HB3O5 [P2_1] by DFT (r2SCAN) → net magnetic moment μ 0.00 μB per atom
GaNbO4 [C2/m] by DFT (r2SCAN) → volume 12.4 Å3/atom; vs observed: GaNbO4 (C2): volume 12.59 Å³/atom (diffraction)
WCoP [Pnma] by DFT (r2SCAN) → volume 11.9 Å3/atom
Tc2N [P6_3/mmc] by DFT (r2SCAN) → bulk modulus B 366 GPa
TiWB3 [Cmcm] by DFT (PBE) → volume 9.3 Å3/atom
zircon lutetium orthovanadate by DFT (r2SCAN) → bulk modulus B 151 GPa; vs observed: bulk modulus 147 GPa (powder, high-pressure X-ray diffraction in methanol-ethanol)
Ba2TiMoO6 [Fm-3m] by DFT (r2SCAN) → shear modulus 101 GPa, elastic modulus 256 GPa
CsCuZnSe2 [Cccm] by hybrid DFT (HSE06) → computed direct band gap 2.49 eV